crystal, symmetry, case, theory, remark, result, measured
orthorhombic Ta3TiC4, Pmmm, -, GGA-PBEsol, -, electron-phonon coupling parameter 0.592; electron mean free path λ (300 K) 5.756 nm, -
trigonal TiSi2C3, P3m1, -, TPSS, -, calculated band gap 1.23 eV, -
tetragonal Ca2SiTe4, I-42m, -, LDA, doubtful: the cell is unstable against strain in DFT, stiffness matrix element C11 30.82 GPa; stiffness matrix element C12 7.55 GPa; stiffness matrix element C13 5.50 GPa; stiffness matrix element C33 10.91 GPa; stiffness matrix element C44 -5.99 GPa, -
cubic Cu7Si, Fm-3m, "[110] axis strained by +1%, remaining dimensions unchanged", GGA-PBEsol, -, "near-Fermi-level density of states (DOS, window half-width ≈ 0.2 eV) 0.279 states/eV per atom; E_strain 0.961 meV/atom; uniaxial stress σ (positive in tension) 2.671 GPa", -
cubic CuZn3Te4, P-43m, -, HISS, -, V/N 27.5 A^3/atom, -
tetragonal Zn2SnSe4, I-4, at a pressure of 3 GPa, GGA-PBEsol, -, V/N 23.2 A^3/atom, -
rhombohedral Bi3AsSe3Te3, R3m, cell parameters taken from Bi3SbSe3Te3, r2SCAN+rVV10, -, calculated band gap 0.65 eV, -
Sc2Ni2Sn, Cmmm, -, GGA-PBEsol, -, V/N 16.9 A^3/atom, Sc2Ni2Sn (P4/mbm): volume = 17.00 Å³/atom (diffraction)